| crystal | symmetry | case | theory | remark | result | experiment |
|---|---|---|---|---|---|---|
| Zr3WSSe7 | Pm | - | LDA | - | calculated band gap 0.00 eV | - |
| rock-salt SnAs | Fm-3m | - | HSE12 | - | calculated band gap 0.00 eV | - |
| stannite Ag2CdSnS4 | - | - | HSE06 | - | calculated direct band gap 1.338 eV | - |
| GaAlS3 | Cmc2_1 | - | HSE06+D3(BJ) | - | directional harmonic mean hole mass ⟨1/mh*⟩⁻¹ 0.772 m_0; arithmetic mean of the Voigt and Reuss shear moduli 30.23 GPa; E_Hill 76.21 GPa; VRH Poisson's ratio 0.261 | - |
| Ba2Sn3PbO6 | P1 | - | r2SCAN | - | mean clamped-ion dielectric constant 5.263; mean long-wavelength refractive index 2.294 | - |
| In3AlPAs3 | R3m | - | r2SCAN | without LO-TO splitting | highest phonon wavenumber at q = 0 (without LO–TO splitting) 363 cm^-1 | - |
| AlB2N3 | I-4m2 | - | HSE06 | - | calculated band gap 4.58 eV | - |
| Pt2ZnAl | P4/mmm | - | PBEsol | - | ρ(300 K) 5.5 μΩ cm | - |
| Al5C3N | P6_3mc | under uniaxial strain of -1% in the [11-20] direction | LDA | - | energy difference ΔE with respect to the unstrained lattice 1.088 meV atom⁻¹; uniaxial stress (+ tensile, − compressive) -3.074 GPa | - |
| IrAl5 | Pmmm | - | PBEsol | - | cell volume per atom 15.0 Å³ per atom | - |
| MnZn2CoSe4 | P-42m | +0.75% uniaxial strain along [001] | PBEsol | doubtful | density of states N(E) averaged over approximately EF ± 0.2 eV 0.569 states/eV per atom; spin polarization ratio near the Fermi energy 100 %; largest on-site spin moment 3.364 Bohr magnetons; energy difference ΔE with respect to the unstrained lattice 0.240 meV atom⁻¹; uniaxial stress (+ tensile, − compressive) 0.263 GPa | - |
| CsBrF | I4/mmm | - | HSE06 | - | cell volume per atom 31.6 Å³ per atom | - |
| BaCuInSi2 | I-4m2 | - | LAK | - | density of states N(E) averaged over approximately EF ± 0.2 eV 0.180 states/eV per atom | - |
| YZrCu2Ga2 | P-6m2 | - | r2SCAN | - | c-axis resistivity–mean free path product 10.03 10⁻¹⁶ Ω m² | - |
| In3Al2NP4 | R3m | - | HSE06 | doubtful: it includes the strain energy of another functional's geometry | formation energy -0.37 eV/atom | - |
| Rb2Li2SiO4 | C2/m | - | LDA | - | electron effective mass m* 0.37 m_0 | - |
| delafossite copper aluminum oxide | R-3m | +2% isotropic strain within the (10-10) plane | LDA | - | lowest zone-centre optic mode frequency (negative when imaginary) 161.8 cm^-1; mean clamped-ion dielectric constant 5.696; mean long-wavelength refractive index 2.387 | unstrained CuAlO2 (R-3m): electronic permittivity = 5.1 (single crystal, in the basal plane, fit to refractive-index dispersion from interference fringes) |
| Rb2TeBr4I2 | I4/m | - | PBEsol | without LO-TO splitting | highest phonon wavenumber at q = 0 (without LO–TO splitting) 184 cm^-1 | - |
| Sr4SbTe2Cl | I4/mmm | -2.4% biaxial strain in the (100) plane | TM | - | cell volume per atom 33.9 Å³ per atom | - |
| CdSiCl6 | R-3 | - | HSE06 | - | calculated direct band gap 3.775 eV; directional harmonic mean hole mass ⟨1/mh*⟩⁻¹ 1.629 m_0 | - |
| CaAl2Bi2 | R-3m | - | r2SCAN | - | cell volume per atom 30.4 Å³ per atom | - |
| chalcopyrite cadmium silicon arsenide | - | -1% isotropic strain within the (100) plane | HISS | - | lowest zone-centre optic mode frequency (negative when imaginary) 57.40 cm^-1 | - |
| chalcopyrite-type zinc silicon phosphide | - | 10 GPa | PBEsol | doubtful | mean clamped-ion dielectric constant 10.79; mean long-wavelength refractive index 3.285 | ZnSiP2 (I-42d) at ambient pressure: electronic permittivity = 9.4 (in the basal plane), refractive index = 3.31 (at 600 nm, in the basal plane, 300 K) |
| TlMgScCl6 | P312 | - | PBEsol | - | directional harmonic mean hole mass ⟨1/mh*⟩⁻¹ 0.736 m_0; arithmetic mean of the Voigt and Reuss shear moduli 8.52 GPa; E_Hill 22.46 GPa; c11 43.13 GPa; c12 20.25 GPa | - |
| Hf2Te2Se5S3 | P1 | - | SevenNet-l3i5+D3(BJ) (machine-learned potential) | - | K0 32 GPa | - |
| V4GaSn | P4/mmm | - | r2SCAN | - | formation energy -0.17 eV/atom | - |
| cobalt metaphosphate | P-31m | - | HSE06 | not the ground state | lowest zone-centre optic mode frequency (negative when imaginary) 209.5 cm^-1 | - |
| Sr2AgZn | Fm-3m | - | HSE06 | doubtful: it includes the strain energy of another functional's geometry | formation energy -0.15 eV/atom | - |
| BeZn2S3 | Imm2 | - | TM | doubtful: the cell isn't fully relaxed | electron effective mass m* 0.40 m_0 | - |
| Na3TaSe4 | I-42m | - | HSE06 | - | cell volume per atom 32.6 Å³ per atom | - |
| BaMnGe | P4/nmm | at 1 GPa | PBEsol | - | a-axis length 3.972 Å; c-axis lattice parameter 9.920 Å; density 5.622 g/cm³; mean NN distance 2.696 Å; minimum first-shell coordination distance d_min of Ba 3.263 Å; d_max from Ba to its first coordination shell 3.263 Å | BaMnGe (P4/nmm) at ambient pressure: a = 4.521, c = 7.906 Å (diffraction) |
| Mg4Sc4CoNi | Cmmm | - | HISS | - | density of states N(E) averaged over approximately EF ± 0.4 eV 0.329 states/eV per atom; spin polarization ratio near the Fermi energy 11.74 %; largest on-site spin moment 1.840 Bohr magnetons; ΔE_mix vs. I4/mmm Mg2Sc2Co and I4/mmm Mg2Sc2Ni -21.75 meV atom⁻¹ | - |